DFT results

According to Stillinger-Weber (force field), rhombohedral ordered HgS0.5Se0.5 (R3m) has an isotropic shear modulus μ (Hill approximation) of 21.29 GPa, a polycrystalline Young's modulus (Hill) of 57.06 GPa, a single-crystal elastic constant C11 of 90.87 GPa, a single-crystal elastic constant C12 of 45.74 GPa, a single-crystal elastic constant C13 of 42.13 GPa and a single-crystal elastic constant C33 of 93.57 GPa.

According to PBEsol, rocksalt LaAs has an isotropic shear modulus μ (Hill approximation) of 42.39 GPa, a polycrystalline Young's modulus (Hill) of 106.2 GPa, a single-crystal elastic constant C11 of 170.1 GPa, a single-crystal elastic constant C12 of 22.34 GPa and a single-crystal elastic constant C44 of 28.71 GPa.

According to LDA, tetragonal C3Si (P-4m2) has an isotropic shear modulus μ (Hill approximation) of 284.2 GPa, a polycrystalline Young's modulus (Hill) of 648.5 GPa, a single-crystal elastic constant C11 of 695.7 GPa, a single-crystal elastic constant C12 of 22.23 GPa and a single-crystal elastic constant C13 of 143.7 GPa.

According to PBE+D3(BJ), 1T-VCl2 (P-3m1) (remark: not the ground state) has an isotropic shear modulus μ (Hill approximation) of 15.45 GPa, a polycrystalline Young's modulus (Hill) of 39.07 GPa, a single-crystal elastic constant C11 of 82.64 GPa, a single-crystal elastic constant C12 of 22.66 GPa, a single-crystal elastic constant C13 of 12.43 GPa and a single-crystal elastic constant C33 of 27.48 GPa.

At the MACE-MPA-0 (machine-learned potential) level, orthorhombic WTiSi2 (Pmc21) (remark: doubtful: it relaxed to a cell whose proportions differ from the given one's by over 8%) shows an isotropic shear modulus μ (Hill approximation) of 74.14 GPa, a polycrystalline Young's modulus (Hill) of 195.3 GPa, a Poisson's ratio (Hill) of 0.317, a v_L (polycrystal) of 5.723 km s⁻¹, a S-wave velocity of the polycrystalline material of 2.961 km s⁻¹ and a θ_D^el of 408.2 K.

At the PET-OMAD-S (machine-learned potential) level, monoclinic Sc3YIn2N6 (C2/m) shows an isotropic shear modulus μ (Hill approximation) of 116.3 GPa and a polycrystalline Young's modulus (Hill) of 288.5 GPa.

According to PET-OMat-S (machine-learned potential), monoclinic LiFeS2 (C2/m) (remark: not the ground state) has an isotropic shear modulus μ (Hill approximation) of 32.74 GPa, a polycrystalline Young's modulus (Hill) of 86.57 GPa, a highest zone-center phonon frequency of the computed cell of 329.8 1/cm, a Poisson's ratio (Hill) of 0.322, a v_L (polycrystal) of 5.818 km s⁻¹ and a S-wave velocity of the polycrystalline material of 2.981 km s⁻¹.

At the MACE-MPA-0 (machine-learned potential) level, MnZnC2O6 (R-3) shows an isotropic shear modulus μ (Hill approximation) of 43.29 GPa, a polycrystalline Young's modulus (Hill) of 114.5 GPa, a single-crystal elastic constant C11 of 193.7 GPa, a single-crystal elastic constant C12 of 89.35 GPa, a single-crystal elastic constant C13 of 65.47 GPa and a single-crystal elastic constant C33 of 152.6 GPa.

At the PET-MAD-S 1.6 (machine-learned potential) level, InGaO3 (P63/mmc) shows an isotropic shear modulus μ (Hill approximation) of 85.36 GPa, a polycrystalline Young's modulus (Hill) of 223.0 GPa, a single-crystal elastic constant C11 of 295.0 GPa, a single-crystal elastic constant C12 of 151.3 GPa, a single-crystal elastic constant C13 of 135.1 GPa and a single-crystal elastic constant C33 of 292.1 GPa.

At the PET-MAD-S 1.6 (machine-learned potential) level, orthorhombic TaTi3Si4 (Pmmm) shows an isotropic shear modulus μ (Hill approximation) of 62.99 GPa, a polycrystalline Young's modulus (Hill) of 164.2 GPa, a Poisson's ratio (Hill) of 0.304, a v_L (polycrystal) of 6.030 km s⁻¹, a S-wave velocity of the polycrystalline material of 3.202 km s⁻¹ and a θ_D^el of 434.3 K.

Experimentally, Ti0.75Nb0.25C (alloy, Fm-3m) has a Young's modulus of 497 GPa (nanoindentation). At the GFN1-xTB (tight binding) level, rhombohedral NbTi3C4 (R-3m) shows an isotropic shear modulus μ (Hill approximation) of 147.0 GPa, a polycrystalline Young's modulus (Hill) of 372.1 GPa, a single-crystal elastic constant C11 of 465.5 GPa, a single-crystal elastic constant C12 of 161.1 GPa, a single-crystal elastic constant C13 of 178.2 GPa and a single-crystal elastic constant C33 of 420.2 GPa.

At the MACE-MPA-0 (machine-learned potential) level, monoclinic ordered TiSi0.75Ge0.25 (P2/m) (remark: doubtful) shows an isotropic shear modulus μ (Hill approximation) of 42.84 GPa, a polycrystalline Young's modulus (Hill) of 115.0 GPa, a Poisson's ratio (Hill) of 0.342, a v_L (polycrystal) of 6.062 km s⁻¹, a S-wave velocity of the polycrystalline material of 2.973 km s⁻¹ and a θ_D^el of 403.8 K.